Simulation summary

- MgSn3O4 in I4mm, sheet, 1 layer: HSEsol calculated lowest direct bandgap 1.885 eV
- Ir2Mo in Pnma, Pt incorporated on the Ir sublattice (site 2 of 2), 1 out of 16: MACE-MPA-0 (machine-learned potential) ΔE_sub 0.1 eV
- thoreaulite (SnTa2O6), Fe incorporated on the Ta sublattice, 1 out of 8: DFT-PBEsol total spin moment per cell 3 Bohr magnetons
- AlCuPd2 in I4/mmm: DFT-PBEsol lowest ω_opt(Γ) (< 0 if imaginary) 121.5 cm^-1
- RhIr3La2Si4 in C222: DFT-PBEsol average DOS within approximately ±0.4 eV of the Fermi level 0.425 states/eV per atom
- Ta2W3Mo4 in P-3m1, (11-20) surface, 4.5 Å film: DFT-HSE06 calculated E_gap 0.0 eV
- scheelite-type calcium molybdenum oxide (001), 11.3 Å thick: HSE06@PBE calculated E_gap 5.2 eV; vs observed: bulk CaMoO4 (I41/a): band gap 4.76 eV (single crystal, optical absorption edge)
- Al4Au3MgCa2 in C222, Pb incorporated on the Al sublattice (site 1 of 3), 1 out of 12: DFT-r2SCAN unit-cell edge length a 6.088 Å, unit cell dimension b 6.092 Å, c-axis length 11.33 Å, mean dopant-site bond length (CN = 4) 2.819 Å, volume change per atom 2.290 %